Simulation summary

[PET-OMat-S (machine-learned potential)] TaW2Mo5 (space group No. 139): volume per atom = 16.1 Å³ per atom
[GGA-PBEsol] BeZn2Se3 (space group No. 156), at 1 GPa (remark: without LO-TO splitting): highest phonon wavenumber at q = 0 (without LO–TO splitting) = 526 cm⁻¹ [measured: BeZn2Se3 (alloy, F-43m) at ambient pressure: highest zone-centre phonon 466 cm⁻¹ (Raman backscattering)]
[HSE06 hybrid DFT] K3SH (space group No. 221): min. optical phonon freq. at Γ (imag. as negative) = 35.46 cm⁻¹
[GGA-PBEsol] Sc2NS (space group R3m): K0 = 149 GPa
[BEEF-vdW] ordered Mg0.4Zn0.6S (space group No. 160), +1.12% shear strain between [1-100] and [11-20]: theoretical lowest direct bandgap = 2.339 eV
[PET-OMat-S+D3(BJ) (machine-learned potential)] NbFeP (space group No. 216): min. optical phonon freq. at Γ (imag. as negative) = 302.9 cm⁻¹, directionally averaged lattice thermal conductivity κL at 300 K = 35.07 W m-1 K-1, average lattice thermal conductivity of the isotopically pure crystal at 300 K = 35.47 W m-1 K-1
[HSE06 hybrid DFT] YCu2Si (space group P63/mmc): theoretical energy gap = 0.00 eV
[r2SCAN meta-GGA] CaMgAgAuZn (space group C2221): near-Fermi-level density of states (DOS, window half-width ≈ 0.4 eV) = 0.425 states/eV per atom, ω_max(Γ) of the simulation cell = 250.4 cm⁻¹, mixing enthalpy with respect to I-4m2 CaMgAu2Zn and I-4m2 CaMgAg2Zn = -2.975 meV per atom